Calculated properties

Crystal	Space group	Case	Theory	Remark	Result	measured
Zr₃PtNiAgAl₃	P6̄2m, no. 189	-	PBEsol+DMFT	-	max. long-lived d moment (PM state) 0.000 μ_B; maximum instantaneous local moment of a d shell 1.003 μ_B; m*/m_band 1.022	-
RuNiCu	Imm2	-	rev-vdW-DF2	-	D(E) averaged from about 0.2 eV below to about 0.2 eV above E_F 1.550 states/eV per atom; average band velocity magnitude at E_F 2.016 10⁵ m/s	-
GeBiSbTe₄	-	nanosheet	DFT-HSE06	-	formation energy -0.1 eV/atom	-
manganese iron silicide MnFe₃Si₄	R3, no. 146	-	DFT (LDA)	doubtful: it includes the strain energy of another functional's geometry	formation energy -0.7 eV/atom	-
intermetallic YTi₄Mn₅	P4/mmm, no. 123	-	DFT-PBEsol	-	density ρ 6.579 g/cm3; average nearest-neighbour interatomic distance 2.589 Å; lattice parameter a 3.014 Å; unit cell dimension c 15.42 Å; average distance from the Ti site to the atoms in its nearest-neighbour shell 2.679 Å	-
Ba3SiO	Pm-3m	on the lattice of Sr3SiO	DFT-r2SCAN	-	average nearest-neighbour interatomic distance 2.730 Å; mean bond length between the Ba site and its 2 nearest neighbours 2.521 Å	-
gold cadmium indium sulfide AuCd₂InS₄	I4̄2m, no. 121	-	DFT-r2SCAN	-	average volume per atom 25 A^3/atom	-
As₂Se₃	-	nanosheet, -1.2% biaxial strain in its plane	DFT-PBEsol	-	EA 4.2 eV	-
MoCd6	Fm-3m	-	DFT-r2SCAN	-	polycrystalline longitudinal sound velocity 3.942 km/s; polycrystalline transverse sound velocity 2.113 km/s; θ_D from elastic constants 253.2 K	-
silver vanadium oxide Ag₃VO₄	P4̄3m, no. 215	on the lattice of Ag3PO4	DFT-HSE06	-	theoretical direct band gap 2.633 eV	-
intermetallic Sc₅Tl₃	P4/mmm, no. 123	-	DFT-PBEsol	-	formation energy -0.3 eV/atom	-
potassium titanium oxide K₂Ti₄O₉	C2/m, no. 12	-2.4% uniaxial strain along [010]	DFT-HSE06	-	theoretical direct band gap 5.015 eV; strain energy 4.553 meV per atom; stress along the uniaxial loading direction (positive for tension) -4.537 GPa	unstrained K2Ti4O9 (C2/m): band gap 3.54 eV (optical absorption edge)
Ag₂BiAsSe₄	Imma, no. 74	at 1 GPa	DFT-r2SCAN	-	average volume per atom 23 A^3/atom	-
Nb4Mn4Ni4Tl3Ga	P-43m	-	DFT-PBEsol	not the ground state	softest optical mode frequency at q = 0 (negative if unstable) 50.79 1/cm	-
barium ruthenium cadmium nitride Ba₂RuCdN	P4/mmm, no. 123	-	DFT-r2SCAN	-	average volume per atom 26 A^3/atom	-
intermetallic Fe₃Pt₂	P3̄m1, no. 164	-	DFT-PBEsol	-	density ρ 12.30 g/cm3; average nearest-neighbour interatomic distance 2.460 Å; lattice parameter a 4.128 Å; unit cell dimension c 5.100 Å; mean bond length between the Pt site and its 11 nearest neighbours 2.639 Å	-
barium tantalum iridium oxide BaTaIrO₆	P312, no. 149	-	DFT-HSE06	-	net magnetic moment μ 0.2 μB per atom	-
intermetallic KIn₆	Pm3̄m, no. 221	-	DFT-r2SCAN	-	formation energy 0.1 eV/atom	-
InB₄P₂As₃	Imm2, no. 44	-	GFN1-xTB (tight binding)	doubtful: it relaxed to a cell whose proportions differ from the given one's by over 8%	softest optical mode frequency at q = 0 (negative if unstable) 34.99 1/cm	-
Hf₂NbS₅Te	Cm, no. 8	-1% uniaxial strain along [100]	rev-vdW-DF2	-	average volume per atom 22 A^3/atom	-
Pb₄ZnSeTe₄	Cm, no. 8	-	DFT-r2SCAN	-	average volume per atom 34 A^3/atom	-
rubidium cobalt selenide RbCoSe₂	C2/c, no. 15	-	DFT-PBEsol	-	formation energy -0.6 eV/atom	-
V2WMn2	R-3m	-	DFT-HSE06	-	average volume per atom 12 A^3/atom	-
intermetallic TiZr₃Rh₄	Pmmm, no. 47	-	DFT-r2SCAN	-	density ρ 8.945 g/cm3; average nearest-neighbour interatomic distance 2.717 Å; lattice parameter a 3.104 Å; cell parameter along the b axis 4.608 Å; unit cell dimension c 9.516 Å; average distance from the Rh site to the atoms in its nearest-neighbour shell 2.916 Å	-
intermetallic SrCaAu₂In₂	P3̄m1, no. 164	-	DFT-HSE06	doubtful: it includes the strain energy of another functional's geometry	formation energy -0.6 eV/atom	-
intermetallic IrCo₂AgAl₄	R3̄m, no. 166	-	DFT (LDA)	-	formation energy -0.5 eV/atom	-
gallium bismuth nitride GaBiN	R3̄m, no. 166	-	r2SCAN+rVV10	-	density ρ 8.624 g/cm3; average nearest-neighbour interatomic distance 2.388 Å; lattice parameter a 3.324 Å; unit cell dimension c 35.35 Å; mean bond length between the N site and its 4 nearest neighbours 1.999 Å	-
copper thallium aluminum selenide Cu₂TlAlSe₄	Aem2, no. 39	-	DFT-PBEsol	-	average volume per atom 23 A^3/atom	-
Pb3ZnTe4	P-43m	-	GFN1-xTB (tight binding)	-	C11 54.14 GPa; C12 42.50 GPa; C44 -12.52 GPa	-
C₁₈H₁₂N₄	P1̄, no. 2	at 2 GPa	DD-r2SCANH	-	theoretical direct band gap 2.616 eV	-
tantalum cobalt silicide Ta₂Co₃Si	P6₃/mmc, no. 194	-	MACE-MPA-0 (machine-learned potential)	-	C44 86.91 GPa; polycrystalline Poisson's ratio ν (Hill average) 0.299; polycrystalline longitudinal sound velocity 5.798 km/s; polycrystalline transverse sound velocity 3.103 km/s; θ_D from elastic constants 441.4 K	-
Cu₂GeS₃	Imm2, no. 44	at 2.5 GPa	DFT-HSE06	-	theoretical band gap 0.7 eV	Cu2GeS3 (Cc) at ambient pressure: band gap 1.59 eV (exciton photoluminescence)